Computed values

| crystal | space group | method | remark | result | measured |
|---|---|---|---|---|---|
| D03 Fe3Ga | - | HSE06 | - | enthalpy of formation -0.06 eV per atom | - |
| YbAl2 (ytterbium dialuminide) | Fd-3m | rev-vdW-DF2 | - | lattice parameter a 7.830 angstrom | a = 7.88 Å (MgCu2 type (C15)) |
| Heusler Ni2TiGa | Fm-3m | PBE0 | - | local spin moment on Ni 0.22 μB; local spin moment on Ti 0.19 μB | - |
| SnF4 | I4/mmm | PBE | - | enthalpy of formation -2.35 eV per atom | formation enthalpy -1188 kJ/mol (298.15 K) |
| A15 triniobium aluminide | Pm-3n | SCAN | - | local spin moment on Nb 0.03 μB | - |
| rhombohedral bismuth(III) telluride | - | HSEsol | - | static dielectric constant 81.2 | static permittivity 360 (in the basal plane, 298 K, from oscillator fit, free-carrier term separated, infrared reflectance) |
| calcium magnesium orthosilicate olivine | - | r2SCANh | - | computed band gap Eg 6.37 eV | - |
| RhSi | P21/c | AM05 | - | atomic volume 12.8 Å³ per atom | volume 13.04 Å³/atom (diffraction) |
| Eu | Im-3m | HSE06+D3 | in its own antiferromagnetic order | magnetization M 0.00 μB per atom | - |
| As2O5 | P212121 | HSE06 | - | computed Eg^dir 3.72 eV | - |
| perovskite ytterbium ferrite | - | HSEsol | - | local spin moment on Yb 0.98 μB; local spin moment on Fe 3.95 μB | - |
| L12 scandium trialuminide | - | RPBE | - | elastic constant C33 171 GPa; elastic constant C44 66.3 GPa; elastic constant C66 66.3 GPa | - |